Compound; Symmetry; Theory; E_form [eV per atom]; expt.
tetragonal lithium manganese dioxide; -; r2SCAN; -2.19; formation enthalpy = -836.3 kJ/mol
CeW4B4; P42/n; PBE; -0.25; -
Ag5Mn4O10; P1; r2SCAN+U; -1.14; -
GaI3; I222; r2SCAN+D4; -0.54; GaI3 (phase not stated): formation enthalpy = -0.619 eV/atom (298 K)